Simulation summary

compound & space group & case & theory & cell volume per atom [Å3/atom] & observed \\
\hline
GeSi$_{6}$C & #38 & - & LDA & 17.3 & - \\
β′-RuTa & - & biaxial ε$_{∥}$ = -1%, (100) plane & LDA & 15.1 & unstrained RuTa (P4/mmm): volume 15.79 Å³/atom (diffraction) \\
PtSSe & P3m1 & - & rev-vdW-DF2 & 19.3 & - \\
TaPd7 & I4/mmm & +3% biaxial strain in the (110) plane & PBEsol & 15.4 & - \\
Al$_{7}$P$_{2}$As$_{3}$Bi$_{2}$ & #160 & - & GFN1-xTB (tight binding) & 25.2 & - \\
HfTi2Al2N5 & R-3m & - & r2SCAN & 9.5 & - \\
Pt2NiCuAl6 & Amm2 & - & EAM (force field) & 15.1 & - \\
HfPdSb & P-62m & +1% biaxial strain in the (0001) plane & PBEsol & 19.1 & - \\
Sc$_{2}$Sr$_{3}$BaO$_{6}$ & #5 & - & SevenNet-l3i5 (machine-learned potential) & 16.9 & - \\
V$_{2}$La$_{5}$O$_{12}$ & #12 & opposite spins on successive (110) layers & r2SCAN & 15.0 & - \\
Ni$_{7}$Pt & #187 & - & EAM (force field) & 11.1 & - \\
Bi$_{2}$Se$_{2}$Te & #160 & - & GFN1-xTB (tight binding) & 27.1 & Bi2Se2Te (R-3m): volume 29.43 Å³/atom (diffraction) \\